DFT results

With r2SCAN, we obtain for Al2B3N3P2 (No. 8) (at p = 10 GPa) (remark: doubtful) an electron effective mass of 0.47 electron masses.
With PET-OMat-S (machine-learned potential), we obtain for α-quartz silica (-0.5% (0001) biaxial strain) (remark: without LO-TO splitting) a highest zone-center phonon of 1134 cm⁻¹. Measurements on unstrained SiO2 (P3221) find a highest zone-centre phonon of 1157 cm⁻¹ (1.5 K, infrared reflectivity fit).
Calculations on Ge6O (No. 163) with PBEsol yield a lattice constant a of 5.336 Å, a lattice constant c of 9.403 Å, a density of 6.471 g/cm³ and a mean distance to the nearest neighbour of 2.331 Å.
Calculations on Ta3VO10 (No. 6) (at p = 2 GPa) with PBEsol yield a longest distance from O to its first shell of neighbours of 2.170 Å and a change in volume of -1.305 %.
Calculations on simple cubic Bi (Pm-3m) with WC yield a density of states within about 0.2 eV of the Fermi level of 0.576 states/eV per atom and a mean Fermi velocity of 16.33 10⁵ m/s.
Calculations on titanium (Ti) (No. 229) with PBE yield a density of states within about 0.2 eV of the Fermi level of 2.317 states/eV per atom, a mean Fermi velocity of 2.932 10⁵ m/s and an energy relative to the fcc structure of 54.44 meV/atom.
Calculations on Hf2ZrS6 (C2/m) (-4.5% biaxial strain in the (001) plane, other dimensions held) with PET-OMat-S+D3(BJ) (machine-learned potential) yield an energy relative to the unstrained cell of 37.36 meV/atom and a mean in-plane stress, positive in tension of -6.864 GPa.
Calculations on Cu3NiSb3As5 (No. 6) with PET-OMat-S (machine-learned potential) yield a volume of 20 Å³ per atom.
Calculations on In3AlAs4 (R3m) (+1.5% biaxial strain in the (0001) plane, other dimensions held) with PBE yield a mean distance to the nearest neighbour of 2.624 Å, a shortest distance from As to its first shell of neighbours of 2.489 Å and a longest distance from As to its first shell of neighbours of 2.703 Å.
With MACE-MPA-0 (machine-learned potential), we obtain for CaSrO2 (P4/mmm) a highest zone-centre vibration of the computed cell of 357.4 cm⁻¹.
Calculations on Pt3Hg3Sn2 (No. 6) with PET-OMat-S (machine-learned potential) yield a lowest optical phonon at the zone centre (negative if imaginary) of 37.57 cm⁻¹.
With PBEsol, we obtain for YInTaNbO8 (No. 3) a volume of 12 Å³ per atom.
Calculations on InAl4Sb5 (No. 160) with PET-OMAD-S (machine-learned potential) yield a bulk modulus of 49 GPa.
With mBJ, we obtain for RbCd2AsS (No. 119) an electron effective mass of 0.14 electron masses.
Calculations on TaNbAl6 (No. 5) with PBEsol yield a density of 5.803 g/cm³, a mean distance to the nearest neighbour of 2.701 Å, a lattice constant a of 9.347 Å, a lattice constant b of 11.47 Å, a lattice constant c of 7.650 Å and a β of the conventional cell of 114.2 °.
With r²SCAN+D3(BJ), we obtain for AuBiBr4 (No. 65) (remark: doubtful: it includes the strain energy of another functional's geometry) a formation energy of -0.6 eV per atom.